ordered PbSe0.5Te0.5 (space group Imma, No. 74)
functional: SCAN0
calculated maximum gap around the Fermi energy: 1.299 eV
calculated occupied-unoccupied gap: 1.299 eV
observed: PbSe0.5Te0.5 (alloy, Fm-3m): band gap = 0.3 eV (300 K, optical gap)

RbHg2F5 (space group Immm, No. 71), neutral vacancy on the Hg sublattice, 32-atom host supercell
functional: r²SCAN
calculated maximum gap around the Fermi energy: 2.013 eV
calculated occupied-unoccupied gap: 0.000 eV

ScIn3S6 (space group R3), Se substituting for S (site 2 of 2), 1 in 18
functional: LDA
calculated maximum gap around the Fermi energy: 1.139 eV
calculated occupied-unoccupied gap: 1.139 eV

ordered CdS0.5Se0.5 (space group I4_1/amd, No. 141), neutral vacancy on the Se sublattice, 32-atom host supercell
functional: HSE06
calculated maximum gap around the Fermi energy: 0.255 eV
calculated occupied-unoccupied gap: 0.000 eV

NaPbIrH6 (space group F-43m), Mn substituting for Ir, 1 in 4
functional: B3PW91
calculated maximum gap around the Fermi energy: 1.498 eV
calculated occupied-unoccupied gap: 0.000 eV
total spin moment m_s of the cell: 2 μ_B
maximum local spin moment: 2.269 μ_B

CsAgO (space group I4/mmm, No. 139), neutral interstitial O, 36-atom host supercell
functional: DD-PBE0
remark: doubtful
calculated maximum gap around the Fermi energy: 2.339 eV

triclinic CaGe2O5, Nb dopant on a Ca site, x_Nb = 25%
functional: DD-r²SCANH
remark: doubtful: the moment doesn't fit the electron count, so bands are partly filled on this k-mesh
calculated maximum gap around the Fermi energy: 2.326 eV
calculated occupied-unoccupied gap: 0.000 eV
total spin moment m_s of the cell: 2.5 μ_B
maximum local spin moment: 1.212 μ_B

HgZn2Te3 (space group Cc), As substituting for Te (site 2 of 3), 5.56% As
functional: HSE06
calculated maximum gap around the Fermi energy: 1.306 eV
calculated occupied-unoccupied gap: 0.000 eV

Mg2CdHg4Te7 (space group Cm), Se substituting for Te (site 5 of 7), 1 in 21
functional: HSEsol
calculated maximum gap around the Fermi energy: 0.485 eV
calculated occupied-unoccupied gap: 0.485 eV

Ba2LaTaO6 (space group C2/m, No. 12)
functional: GW (G₀W₀@HSE06)
calculated maximum gap around the Fermi energy: 5.428 eV
calculated occupied-unoccupied gap: 5.428 eV

Ga3B4P7 (space group I-4m2), Al substituting for B (site 1 of 2), 25% Al
functional: HISS
calculated maximum gap around the Fermi energy: 1.411 eV
calculated occupied-unoccupied gap: 1.411 eV

Li5NBr2 (space group Immm, No. 71), Te dopant on a Br site, substituted fraction x = 1/8
functional: HSE06
calculated maximum gap around the Fermi energy: 2.474 eV
calculated occupied-unoccupied gap: 0.193 eV
total spin moment m_s of the cell: 1 μ_B
maximum local spin moment: 0.295 μ_B

BaPtAs2O8 (space group C2/m, No. 12)
functional: DD-RSH-CAM
calculated maximum gap around the Fermi energy: 5.409 eV
calculated occupied-unoccupied gap: 5.409 eV

Ga3AlP2Sb2 (space group Pm, No. 6), Ge dopant on a Ga site (site 3 of 3), substituted fraction x = 1/12
functional: HSE06
calculated maximum gap around the Fermi energy: 0.278 eV
calculated occupied-unoccupied gap: 0.000 eV

K2NaAlP2 (space group Ibam), Ba substituting for K, 1 in 8
functional: DD-r²SCANH
remark: doubtful: the moment doesn't fit the electron count, so bands are partly filled on this k-mesh
calculated maximum gap around the Fermi energy: 2.106 eV
calculated occupied-unoccupied gap: 0.000 eV
total spin moment m_s of the cell: 0.750 μ_B
maximum local spin moment: 0.113 μ_B

RbMgBi (space group P4/nmm), Sb substituting for Bi, 1 in 8
functional: GW (G₀W₀@r²SCAN)
calculated maximum gap around the Fermi energy: 0.980 eV
calculated occupied-unoccupied gap: 0.980 eV